* Ga4AlSb5 (Cm): LAK electron effective mass 0.05 m0
* PtPd4Cu3 (Pmmm), on the lattice of PtAu4Cu3: DFT (r2SCAN) computed VBM–CBM gap 0.00 eV
* FeNi<sub>5</sub> (Cmmm): mBEEF D(E) averaged from about 0.2 eV below to about 0.2 eV above E<sub>F</sub> 0.622 states/eV per atom, spin polarization P close to the Fermi level -53.97 %, highest spin moment of any atom 3.095 μ_B
* B19 VPt, +2.4% strain applied along the [100] axis: MEAM (force field) average volume per atom 14.2 Å³/atom [expt.: unstrained VPt (P4/mmm): volume = 14.08 Å³/atom (diffraction)]
* LiMnIrO6 (P-31m): PET-OMat-S (machine-learned potential) maximum zone-centre vibrational frequency of the computational cell 619.4 cm^-1, energy relative to the P312 ordering 60.31 meV/atom
* ordered In<sub>0.5</sub>Al<sub>0.5</sub>BP<sub>2</sub> (P3m1), -4.5% biaxial strain in (0001), no Poisson relaxation: vdW-DF-C09 D(E) averaged from about 0.2 eV below to about 0.2 eV above E<sub>F</sub> 0.217 states/eV per atom
* La<sub>2</sub>Pt<sub>3</sub>Hg<sub>3</sub> (Amm2), (001)-plane biaxial strain: -1.6%: DFT-PBEsol D(E) averaged from about 0.2 eV below to about 0.2 eV above E<sub>F</sub> 0.521 states/eV per atom, strain energy 4.296 meV/atom, average of the two in-plane principal stresses (tension taken as positive) -2.016 GPa
* YbFe<sub>2</sub>Ge<sub>2</sub> (I4/mmm), AFM, alternating (001) planes: hybrid DFT (HSE06) average volume per atom 17.6 Å³/atom
* ordered MgGeSe<sub>1.5</sub>Te<sub>1.5</sub> (Cm), +2% biaxial strain in (001), no Poisson relaxation: r²SCAN+rVV10 mean NN distance 2.648 Å, distance from selenium to the closest atom in its first coordination shell 2.561 Å, distance from Se to its farthest first-shell neighbor 3.498 Å
* A15 Cr<sub>3</sub>Rh (Pm-3n), (001)-plane biaxial strain: -0.5%: DFT (r2SCAN) crystal density 8.930 g/cc, mean NN distance 2.352 Å, distance from rhodium to the closest atom in its first coordination shell 2.558 Å, distance from Rh to its farthest first-shell neighbor 2.570 Å, strain along the (001) plane normal 0.364 %
* K<sub>2</sub>CdSiSe<sub>4</sub> (I-42m): MS0 hole effective mass (harmonic mean over directions) 1.378 m0
* La3RhSe2 (I4/mmm): PET-OMat-S (machine-learned potential) (remark: without LO-TO splitting) highest-frequency Γ mode without LO–TO splitting 161 cm^-1
* RuNiAl2 (P4/mmm): DFT (r2SCAN) average volume per atom 12.5 Å³/atom
* V<sub>10</sub>Os (C2/m): DFT-PBEsol average volume per atom 13.0 Å³/atom
* ZrTaSTe<sub>3</sub> (P3m1): DFT (r2SCAN) D(E) averaged from about 0.2 eV below to about 0.2 eV above E<sub>F</sub> 0.610 states/eV per atom
* TiCo6Pt5 (Cmmm): DFT-PBEsol computed VBM–CBM gap 0.00 eV